Simulation summary

DFT-PBEsol run on FeSi (P6/mmm) (remark: doubtful) finished: spin polarisation of the electronic states near the Fermi level = -61.55 %
WC run on ErFe2Si2 (I4/mmm), (001) plane strained biaxially by -2% finished: spin polarisation of the electronic states near the Fermi level = -70.11 %, maximum site-projected spin moment = 2.565 μB
DFT-PBEsol run on CeCuGe (P63/mmc), (0001) plane strained biaxially by +1.6% finished: spin polarisation of the electronic states near the Fermi level = 74.50 %, maximum site-projected spin moment = 0.685 μB, strain energy per atom = 3.201 meV/atom, average in-plane stress (tensile positive) = 1.835 GPa; vs lab value: unstrained CeCuGe (P63/mmc): ordered moment = 1.11 μB (for Ce, 1.5 K, neutron powder diffraction)
hybrid DFT (HSE06) run on CoPd7 (Fm-3m) finished: spin polarisation of the electronic states near the Fermi level = -67.28 %, arithmetic mean of the Voigt and Reuss shear moduli = 61.45 GPa, isotropic Young's modulus in the Voigt–Reuss–Hill (VRH) scheme = 164.4 GPa, C11 = 220.4 GPa, C12 = 142.5 GPa, C44 = 83.41 GPa
AM05 run on CoCu2NPd (P4/mmm), (001) plane strained biaxially by -4.5%, remaining dimensions unchanged finished: spin polarisation of the electronic states near the Fermi level = -52.13 %, maximum site-projected spin moment = 1.156 μB, average in-plane stress (tensile positive) = -26.09 GPa
DFT (r2SCAN) run on NiPtSi (F-43m), cell parameters taken from PtPdSi finished: spin polarisation of the electronic states near the Fermi level = 6.09 %
DFT-PBEsol run on Ag4NiRh (Pmmm), cell parameters taken from RhPdAg4 (remark: doubtful) finished: spin polarisation of the electronic states near the Fermi level = -21.93 %
DFT-PBEsol run on Mn4Fe2AlPb (I4/mmm) finished: spin polarisation of the electronic states near the Fermi level = 4.67 %, arithmetic mean of the Voigt and Reuss shear moduli = 72.31 GPa, isotropic Young's modulus in the Voigt–Reuss–Hill (VRH) scheme = 186.1 GPa, maximum zone-centre vibrational frequency of the computational cell = 350.8 cm^-1, maximum site-projected spin moment = 2.205 μB, enthalpy of mixing ΔH_mix from the P4/mmm end members Mn2FePb and Mn2FeAl = 64.04 meV/atom
DFT (r2SCAN) run on Cr5Mn (Cmmm) (remark: doubtful) finished: spin polarisation of the electronic states near the Fermi level = 42.00 %
DFT (r2SCAN) run on CrTa3 (P4/mmm), cell parameters taken from Ta3W finished: spin polarisation of the electronic states near the Fermi level = -36.00 %, maximum site-projected spin moment = 2.110 μB
DFT-PBEsol run on CoIn2Sc3 (P4/mmm), (110) plane strained biaxially by -1.2% finished: spin polarisation of the electronic states near the Fermi level = -3.47 %, maximum site-projected spin moment = 0.833 μB, strain energy per atom = 2.949 meV/atom, average in-plane stress (tensile positive) = -2.104 GPa
DFT-PBEsol run on 2H-Se2V finished: spin polarisation of the electronic states near the Fermi level = -33.11 %, maximum site-projected spin moment = 1.121 μB
hybrid DFT (HSE06) run on MnSb2 (I4/mcm) (remark: doubtful) finished: spin polarisation of the electronic states near the Fermi level = 5.70 %
DFT-PBEsol run on Al4FeMn3 (P4/mmm), (110) plane strained biaxially by +3%, remaining dimensions unchanged (remark: doubtful) finished: spin polarisation of the electronic states near the Fermi level = -27.71 %, strain energy per atom = 22.41 meV/atom
r2SCAN+rVV10 run on CoRuScZr (F-43m), cell parameters taken from ScZrRuIr finished: spin polarisation of the electronic states near the Fermi level = 14.92 %, maximum site-projected spin moment = 1.273 μB
HSEsol run on HfNi2Ga (Fm-3m), on the lattice of TiNi2Ga finished: spin polarisation of the electronic states near the Fermi level = -0.32 %, maximum site-projected spin moment = 0.172 μB